With DFT-HSE06, we obtain for Cl2 O11 Te6 in #63 a theoretical band gap of 4.14 eV.

Calculations on Au2 K1 Sn2 in #129 with DFT-r2SCAN yield a theoretical band gap of 0.00 eV.

With DFT-r2SCAN, we obtain for Bi1 Nb7 in #229 a theoretical band gap of 0.00 eV.

With r²SCAN+rVV10, we obtain for Cd1 Mg3 O9 Ta2 in #143 a theoretical band gap of 4.33 eV.

With r²SCAN+rVV10, we obtain for chalcopyrite CuBSe2 in #122 a theoretical band gap of 1.66 eV.

With DFT-HSE06, we obtain for hafnium nitride iodide in #59 a theoretical band gap of 2.60 eV.

With DFT-HSE06, we obtain for Ba2 Cl7 La1 in #15 a theoretical band gap of 5.63 eV.

Calculations on Na1 P1 Zn1 in #129 with DD-r²SCANH with spin-orbit coupling yield a theoretical band gap of 1.93 eV.

Calculations on Ba1 Ca1 H6 Rh2 in #225 with DFT-PBEsol yield a theoretical band gap of 0.00 eV.

Calculations on Cs2TeI2Cl4 in C2/m with r²SCAN+rVV10 yield a theoretical band gap of 2.15 eV.

With DFT-HSE06, we obtain for Mg2PaN3 in C2/m a theoretical band gap of 3.15 eV.

Calculations on ScOI in Pmmn with DFT-HSE06 yield a theoretical band gap of 3.15 eV.

With DD-r²SCANH with spin-orbit coupling, we obtain for Cu1 S2 Y1 in #14 a theoretical band gap of 2.30 eV.

With HSE06 with spin-orbit coupling, we obtain for Ag2 S4 Ti1 Zn1 in #82 a theoretical band gap of 2.06 eV.

Calculations on Ca3Ag7Ga2 in C2/m (no spin) with DFT-r2SCAN yield a theoretical band gap of 0.00 eV.

Calculations on SnGeS2 in Pmc21 with DFT-HSE06 yield a theoretical band gap of 1.44 eV.

Calculations on Li2 Na2 P2 Sr1 in #166 with evGW0 yield a theoretical band gap of 2.41 eV.

With G0W0 with spin-orbit coupling, we obtain for CsVO3 in Pbcm a theoretical band gap of 5.62 eV. As measured, it has an optical gap of 3.4 eV (approximate absorption edge).

Calculations on Lu1 Sb2 Te2 Th1 in #99 with r²SCAN+rVV10 yield a theoretical band gap of 0.00 eV.

With DD-r²SCANH with spin-orbit coupling, we obtain for beta-TeO2 in Pbca a theoretical band gap of 4.08 eV. When it is measured, the optical gap is 3.7 eV (optical absorption).

With DFT-HSE06, we obtain for sodium hydride in #216 a theoretical band gap of 4.63 eV.

Calculations on As1 Br1 Sr1 in #11 with r²SCAN+rVV10 yield a theoretical band gap of 0.00 eV.

With DFT-r2SCAN, we obtain for As2 Ba2 O1 Zn2 in #115 a theoretical band gap of 0.42 eV.

Calculations on MgWO4 in Pbcn with DFT-HSE06 yield a theoretical band gap of 4.19 eV. Experimentally, MgWO4 (P2/c) has a band gap of 4.95 eV (77 K, excitation threshold of thermally stimulated luminescence).

With DD-r²SCANH with spin-orbit coupling, we obtain for Li3 Nb1 S4 in #121 a theoretical band gap of 4.22 eV.

With DFT-HSE06, we obtain for Cd1 S4 Sb2 in #12 a theoretical band gap of 1.93 eV.

With HSE06+D3, we obtain for antimony selenide iodide in #62 a theoretical band gap of 1.97 eV. In experiments on it, the band gap is 1.61 eV (SbSI type).

Calculations on In1 Sn2 Sr1 in #123 with DFT-r2SCAN yield a theoretical band gap of 0.00 eV.

Calculations on Ag3SI in R3 with DFT-HSE06 yield a theoretical band gap of 1.52 eV. In the lab, Ag3SI (β, Pm-3m) shows an optical gap of 1.11 eV (298 K, annealed, photoacoustic spectroscopy).

Calculations on Na1 Sb1 Se2 in #43 with DFT-HSE06 yield a theoretical band gap of 1.51 eV. In the lab, Na1 Sb1 Se2 (Fm-3m) shows a band gap of 1.3 eV (298 K, approximate).

Calculations on As1 Ba1 H1 Zn1 in #156 with DFT-HSE06 yield a theoretical band gap of 1.83 eV.

Calculations on Co1 Sc2 Si1 in #225 with DFT-r2SCAN yield a theoretical band gap of 0.00 eV.